DFT results

| Compound | Symmetry | Case | measured | Method | Result |
|---|---|---|---|---|---|
| ordered HgSn$_{0.5}$Si$_{0.5}$P$_{2}$ | Ama2 | - | - | r2SCAN meta-GGA | unit-cell parameter a 8.191 Å; unit-cell parameter b 8.164 Å; unit-cell edge length c 11.19 Å; calculated density 5.966 g/cm³; average nearest-neighbor distance 2.346 Å; mean interatomic distance between mercury and its 4 nearest neighbouring atoms 2.554 Å |
| D024 Pt$_{3}$Ti | P6$_{3}$/mmc | - | a = 5.52, c = 9.019 Å (D0_24) | r2SCAN meta-GGA | unit-cell parameter a 5.551 Å; unit-cell edge length c 9.039 Å |
| Au$_{6}$MgPt | C2/m | - | - | r2SCAN meta-GGA | unit-cell parameter a 5.709 Å; unit-cell parameter b 5.709 Å; unit-cell edge length c 8.867 Å |
| ordered Mg$_{0.25}$Cd$_{0.25}$Zn$_{0.5}$Te | R3m | - | - | HSE06 hybrid DFT | unit-cell parameter a 4.468 Å; unit-cell edge length c 44.06 Å; calculated density 5.087 g/cm³; average nearest-neighbor distance 2.703 Å; closest atom–atom distance 2.657 Å |
| stannite Cu$_{2}$GeHgS$_{4}$ | I$\bar{4}$2m | Pb on the Ge site, 1 out of 4 | - | r2SCAN meta-GGA | unit-cell parameter a 5.541 Å; unit-cell edge length c 10.66 Å; mean dopant–neighbour distance over the 4 closest atoms 2.549 Å; change in average atomic volume 2.829 % |
| Nb$_{5}$Si$_{4}$ | P6$_{3}$/mcm | - | - | r2SCAN meta-GGA | unit-cell parameter a 7.821 Å; unit-cell edge length c 5.325 Å |
| Ca$_{5}$Ir$_{3}$O$_{12}$ | P$\bar{6}$2m | Pb on the Ca site (6-fold site), 1 out of 10 | - | r2SCAN meta-GGA | unit-cell parameter a 9.417 Å; unit-cell edge length c 3.220 Å; mean dopant–neighbour distance over the 6 closest atoms 2.432 Å; change in average atomic volume 0.704 % |
| chalcopyrite BCuSe$_{2}$ | I$\bar{4}$2d | - | - | r2SCAN meta-GGA | unit-cell parameter a 5.289 Å; unit-cell edge length c 9.670 Å; calculated density 5.703 g/cm³; average nearest-neighbor distance 2.163 Å; mean interatomic distance between copper and its 4 nearest neighbouring atoms 2.381 Å |
| Al$_{3}$Fe$_{2}$Si | Fd$\bar{3}$m | Sn on the Fe site, 1 out of 8 | - | r2SCAN meta-GGA | unit-cell parameter a 10.87 Å; mean dopant–neighbour distance over the 12 closest atoms 2.706 Å; change in average atomic volume 5.841 % |
| TaSi2 | P3212 | Ga substituting for Si, 1 in 18 | - | r2SCAN meta-GGA | unit-cell parameter a 4.791 Å; unit-cell edge length c 6.578 Å; mean dopant–neighbour distance over the 14 closest atoms 2.861 Å; change in average atomic volume 0.684 % |
| AgCaF$_{4}$ | I4/mcm | - | a = 5.49 Å (powder, Guinier X-ray photographs) | r2SCAN meta-GGA | unit-cell parameter a 5.509 Å; unit-cell edge length c 10.87 Å |
| TiCuAl5 | R3m | Mn substituting for Ti, 1 in 4 | - | DFT (PBEsol) | unit-cell parameter a 2.801 Å; unit-cell edge length c 47.02 Å; mean dopant–neighbour distance over the 12 closest atoms 2.733 Å; change in average atomic volume -1.501 % |
| CoMoTi$_{2}$ | Fm$\bar{3}$m | Hf on the Ti site, 1 out of 16 | - | r2SCAN meta-GGA | unit-cell parameter a 6.118 Å; mean dopant–neighbour distance over the 8 closest atoms 2.689 Å; change in average atomic volume 1.150 % |
| Y10Ga3Sb3 | P-62m | - | - | r2SCAN meta-GGA | unit-cell parameter a 8.757 Å; unit-cell edge length c 6.532 Å |
| CrP | P$\bar{6}$m2 | S on the P site, 5.56% S substitution | - | r2SCAN meta-GGA | unit-cell parameter a 3.071 Å; unit-cell edge length c 2.972 Å; mean dopant–neighbour distance over the 6 closest atoms 2.305 Å; change in average atomic volume 0.094 % |
| BiNY$_{2}$ | P4/nmm | - | - | r2SCAN meta-GGA | unit-cell parameter a 4.546 Å; unit-cell edge length c 9.066 Å; calculated density 7.103 g/cm³; average nearest-neighbor distance 2.502 Å; closest atom–atom distance 2.207 Å |